Computed values

* (100) Pd2Cu2InSn surface [I4mm], 7.5 Å film: SevenNet-0 (machine-learned potential) γ_surf 0.99 J m-2
* Pb3S2I2, thin (110)-oriented layer, about 12 Å thick (on the ordered crystal's own axes): GGA-PBEsol calculated direct band gap 1.665 eV
* (10-10) Sr2Au3Ga6 surface [P-62m], 6.8 Å film: AM05 DOS within ~0.2 eV of EF 0.404 states/eV per atom
* Ti2Al [I4/mmm], substitutional lead impurity at the aluminum site, 1 in 9: r²SCAN+SOC DOS within ~0.4 eV of EF 0.867 states/eV per atom
* (100) HfAu5 surface [C2/m], 13.2 Å film: HSE12s electron work function 4.93 eV
* Zr4PtCu [P4/mmm]: r²SCAN DOS within ~0.2 eV of EF 0.598 states/eV per atom
* (110) Ti4Fe5Al surface [P4/mmm], 8.2 Å film: GGA-PBEsol DOS within ~0.2 eV of EF 0.935 states/eV per atom, spin polarisation in the vicinity of the Fermi level -42.15 %, max. atomic spin moment ms 1.486 μ_B
* Y2Co3ZnGe4 [P-4m2]: GGA-PBEsol DOS within ~0.4 eV of EF 0.710 states/eV per atom, spin polarisation in the vicinity of the Fermi level -10.44 %, max. atomic spin moment ms 0.539 μ_B
* Sc6MnAs2, thin (10-10)-oriented layer, about 12 Å thick (on the ordered crystal's own axes), with Hf for the outermost Sc: GGA-PBEsol electron work function 3.56 eV
* Sr2ZnNBi [P21/m], Se substituting for Bi, 1 in 6: HSE (remark: doubtful) net μ_spin per cell 0.250 μ_B, max. atomic spin moment ms 0.007 μ_B
* (11-20) GdCd2 surface [P6/mmm], 9.8 Å film: r²SCAN γ_surf 1.08 J m-2
* Hf2MnCo3 [P63/mmc], Nb substituting for Hf, 1 in 12: r²SCAN (remark: not the ground state) substitution energy 0.72 eV
* Pd2In3 [P-3m1], substitutional tin impurity at the palladium site, 1 in 12: AM05 (remark: doubtful: it includes the strain energy of another functional's geometry) substitution energy 1.99 eV
* (110) NbRh2Al3 surface [P4/mmm], 6.2 Å film: r²SCAN electron work function 4.51 eV
* Ba3SrTa2O9 [P-3m1]: MACE-MPA-0 (machine-learned potential) formation energy per atom -3.13 eV per atom
* In2Au4BiSb [Amm2]: optB88-vdW DOS within ~0.4 eV of EF 0.387 states/eV per atom
* (100) Cu2GeSe2Te surface [Imm2], 4.0 Å film: r²SCAN ionization potential 4.83 eV
* CoPdSb2 [P-3m1], (10-10) surface, 17.1 Å film: r²SCAN+rVV10 electron work function 4.78 eV
* RhNi3Se8 [P-3m1]: r²SCAN-L (remark: doubtful: it includes the strain energy of another functional's geometry) formation energy per atom -0.34 eV per atom
* YScIrZn [F-43m]: HSE DOS within ~0.2 eV of EF 0.467 states/eV per atom, mean Fermi speed 6.552 10⁵ m/s
* (010) ordered Ga0.75Al0.25As0.5Sb0.5 surface [Cm], 10.5 Å film: GGA-PBEsol ionization potential 4.76 eV
* MnGa2O4 [Fd-3m]: HSE (remark: not the ground state) me* 0.28 mₑ
* TaRuSi [Pnma]: GGA-PBEsol formation energy per atom -0.70 eV per atom
* (311) Mn3Pt surface [Pm-3m], 4.3 Å film: PBEsol+DMFT calculated VBM–CBM gap 0.00 eV [experiment: bulk Mn3Pt (cubic L1_2, Pm-3m): band gap 0 eV (metallic, no gap)]
* (110) MgCuP surface [F-43m], 10.2 Å film: HSE calculated VBM–CBM gap 1.10 eV
* CrSiTe3 [R-3], B substituting for Si, 1 in 6: r²SCAN+D3(BJ) substitution energy 0.80 eV
* InGa2P3 [Pm], Se substituting for P (site 6 of 6), 1 in 12: MACE-MPA-0 (machine-learned potential) substitution energy -0.22 eV
* Au5Sn2Sb2 [C2/m]: r²SCAN lowest q = 0 optical phonon frequency ν_opt (minus sign if imaginary) 18.75 cm⁻¹
* RuIr8 [I4/mmm]: SevenNet-0 (machine-learned potential) formation energy per atom -0.01 eV per atom
* NbCoGe [F-43m]: GGA-PBEsol VRH shear modulus G 105.7 GPa, Young's modulus (Voigt–Reuss–Hill average) 269.2 GPa, C11 340.6 GPa, C12 127.5 GPa, C44 105.1 GPa, isotropic Poisson ratio (VRH) 0.274
* TiV2Mo [F-43m]: PET-MAD-S 1.6 (machine-learned potential) VRH shear modulus G 29.05 GPa, Young's modulus (Voigt–Reuss–Hill average) 81.84 GPa, C11 199.5 GPa, C12 124.2 GPa, C44 24.40 GPa, isotropic Poisson ratio (VRH) 0.409
* C15 TaCo2 [Fd-3m], Nb substituting for Co, 1 in 16: MACE-MPA-0 (machine-learned potential) substitution energy 0.67 eV